formula  symmetry  method  G [GPa]  Young's modulus of elasticity [GPa]  experiment
Ge2ScZr  Amm2, orthorhombic  r2SCAN+rVV10  70  175  -
HfSe5  Cmcm, orthorhombic  r2SCAN+D4  14  37  -
CsN4NbW  R-3m, rhombohedral  r2SCAN+rVV10  23  59  -
AlAu2Hf  Fm-3m, cubic  r2SCAN  25  70  -
O10Ru2Ta3  P2_1/c, monoclinic  r2SCAN  93  246  -
Tm2O3  Ia-3  r2SCAN  75  196  shear modulus 69.4 GPa (on a polycrystal), Young's modulus 179.2 GPa (sonic resonance)
BaBr2N2Sr3  R-3m, rhombohedral  r2SCAN  27  67  -
CuKPo3Th  Cmcm, orthorhombic  r2SCAN+rVV10  11  29  -